Calculated properties

According to PBEsol, a sheet of In2Te3 (on the lattice of Sb2Te3) has an electronic DOS in a window of about ±0.2 eV centered on the Fermi energy of 0.405 states/eV per atom.
According to PBEsol, O6Pb2TaZr (space group #123) has an electronic DOS in a window of about ±0.2 eV centered on the Fermi energy of 0.324 states/eV per atom.
According to RPBE, InNi2Sb (space group #71) (at 8 GPa) has an electronic DOS in a window of about ±0.2 eV centered on the Fermi energy of 0.514 states/eV per atom and a mean Fermi velocity ⟨vF⟩ of 4.591 10⁵ m/s.
At the PBEsol level, Al3CuNiRu3 (space group #38) shows an electronic DOS in a window of about ±0.2 eV centered on the Fermi energy of 0.942 states/eV per atom.
According to MS2, rock-salt tantalum monocarbide has an electronic DOS in a window of about ±0.2 eV centered on the Fermi energy of 0.303 states/eV per atom and a mean Fermi velocity ⟨vF⟩ of 9.838 10⁵ m/s.
According to PBE, AsBi2In2Lu (space group #187) (at 1.5 GPa) has an electronic DOS in a window of about ±0.2 eV centered on the Fermi energy of 0.058 states/eV per atom.
At the PBEsol level, ordered NiGe0.25Si0.75 (space group #6) (+1.5% biaxial strain in the (001) plane) shows an electronic DOS in a window of about ±0.2 eV centered on the Fermi energy of 0.270 states/eV per atom.
At the PBE level, NaFeAs (sodium iron arsenide) (space group #129) shows an electronic DOS in a window of about ±0.2 eV centered on the Fermi energy of 0.652 states/eV per atom and a largest local spin magnetic moment μ_spin of 1.824 Bohr magnetons. Experimentally, it has an ordered moment of 0.17 μB (for Fe).
According to SCAN, fcc nickel has an electronic DOS in a window of about ±0.2 eV centered on the Fermi energy of 1.131 states/eV per atom, a mean Fermi velocity ⟨vF⟩ of 3.790 10⁵ m/s, a spin polarisation near the Fermi level of -75.54 % and a largest local spin magnetic moment μ_spin of 0.847 Bohr magnetons. When it is measured, the ordered moment is 0.6 μB (for Ni, reduced to saturation at 0 K).
According to PBE, CuInPt (space group #216) has an electronic DOS in a window of about ±0.2 eV centered on the Fermi energy of 0.400 states/eV per atom and a mean Fermi velocity ⟨vF⟩ of 9.678 10⁵ m/s.
At the PBEsol level, Heusler ZrCu2Al (space group Fm-3m) shows an electronic DOS in a window of about ±0.2 eV centered on the Fermi energy of 0.316 states/eV per atom, a mean Fermi velocity ⟨vF⟩ of 7.096 10⁵ m/s, a direction-averaged ωp of 5.343 eV and a product of resistivity and electron mean free path, averaged over directions of 12.15 10⁻¹⁶ Ω m².
According to PBEsol, Ge2Si4Ta2Ti (space group #5) has an electronic DOS in a window of about ±0.2 eV centered on the Fermi energy of 0.256 states/eV per atom.
According to LAK, Si4TaTi3 (space group #47) (+3% biaxial strain in the (001) plane) has an electronic DOS in a window of about ±0.2 eV centered on the Fermi energy of 0.551 states/eV per atom.
According to r2SCAN, B2 iron monoaluminide has an electronic DOS in a window of about ±0.2 eV centered on the Fermi energy of 1.030 states/eV per atom, a mean Fermi velocity ⟨vF⟩ of 3.195 10⁵ m/s, a spin polarisation near the Fermi level of -81.60 % and a largest local spin magnetic moment μ_spin of 0.865 Bohr magnetons. When FeAl (Pm-3m) is measured, the ordered moment is 0 μB (for Fe).
According to PBE+D3(BJ), TaHf2NbGe4 (space group Pmmm) (+2.4% biaxial strain in the (001) plane, other dimensions held) has an electronic DOS in a window of about ±0.2 eV centered on the Fermi energy of 0.509 states/eV per atom, an energy relative to the unstrained structure of 17.41 meV per atom and a mean in-plane stress σ∥ (positive = tensile) of 6.455 GPa.
According to PBEsol, TaReS2Se2 (space group P-6m2) has an electronic DOS in a window of about ±0.2 eV centered on the Fermi energy of 0.699 states/eV per atom.
According to r2SCAN, Fe2CoPt2 (space group I4mm) has an electronic DOS in a window of about ±0.2 eV centered on the Fermi energy of 0.495 states/eV per atom, a spin polarisation near the Fermi level of -54.96 % and a largest local spin magnetic moment μ_spin of 3.345 Bohr magnetons.
At the revTPSS level, Zr2CSn MAX phase (space group P63/mmc) (+0.75% biaxial strain in the (0001) plane) shows an electronic DOS in a window of about ±0.2 eV centered on the Fermi energy of 0.389 states/eV per atom.
According to TPSS, Na2Mg5Sn3 (space group I4/mmm) has an electronic DOS in a window of about ±0.2 eV centered on the Fermi energy of 0.326 states/eV per atom.
At the PBEsol level, Hf3N2 (space group #160) (-1.6% biaxial strain in the (10-10) plane) shows an electronic DOS in a window of about ±0.2 eV centered on the Fermi energy of 0.566 states/eV per atom, an energy relative to the unstrained structure of 9.656 meV per atom and a mean in-plane stress σ∥ (positive = tensile) of -7.404 GPa.
At the PBE level, SnPbSi (space group Cm) (on the lattice of SnGeSi) (remark: doubtful) shows an electronic DOS in a window of about ±0.2 eV centered on the Fermi energy of 0.068 states/eV per atom.
According to PBE, TaN (tantalum mononitride) (space group #186) has an electronic DOS in a window of about ±0.2 eV centered on the Fermi energy of 0.197 states/eV per atom.
According to PBE, Pb2ZnTe3 (space group I4/mmm) (remark: doubtful) has an electronic DOS in a window of about ±0.2 eV centered on the Fermi energy of 0.085 states/eV per atom.
According to PBE, AgGaRe2 (space group #123) (at 8 GPa) has an electronic DOS in a window of about ±0.2 eV centered on the Fermi energy of 0.825 states/eV per atom and a mean Fermi velocity ⟨vF⟩ of 4.509 10⁵ m/s.
According to PBEsol, ZnCo (space group Pm-3m) has an electronic DOS in a window of about ±0.2 eV centered on the Fermi energy of 1.454 states/eV per atom, a mean Fermi velocity ⟨vF⟩ of 2.100 10⁵ m/s, a spin polarisation near the Fermi level of -80.19 %, a Voigt–Reuss–Hill shear modulus of 69.50 GPa, a polycrystalline Young's modulus (Hill) of 185.1 GPa and an elastic modulus C11 of 212.5 GPa.
According to r2SCAN, V2NPO (space group P2/m) has an electronic DOS in a window of about ±0.2 eV centered on the Fermi energy of 0.754 states/eV per atom.
According to SCAN, Si4GeSn3 (space group Cm) has an electronic DOS in a window of about ±0.2 eV centered on the Fermi energy of 0.097 states/eV per atom.
According to PBE, a sheet of TaNbS2Se2 (+2% uniaxial strain along a shortest lattice vector, other dimensions held) has an electronic DOS in a window of about ±0.2 eV centered on the Fermi energy of 0.517 states/eV per atom.
At the WC level, ordered Hf0.25Zr0.75C (space group #221) (+1% uniaxial strain along [111]) shows an electronic DOS in a window of about ±0.2 eV centered on the Fermi energy of 0.135 states/eV per atom.
According to LDA, NbO4Zr (space group #115) has an electronic DOS in a window of about ±0.2 eV centered on the Fermi energy of 0.635 states/eV per atom.
According to PBE, BaZrIn6 (space group P4/mmm) (+2% uniaxial strain along [001]) has an electronic DOS in a window of about ±0.2 eV centered on the Fermi energy of 0.470 states/eV per atom.
At the LDA level, TcN (technetium mononitride) (space group #194) shows an electronic DOS in a window of about ±0.2 eV centered on the Fermi energy of 0.641 states/eV per atom and a mean Fermi velocity ⟨vF⟩ of 5.467 10⁵ m/s.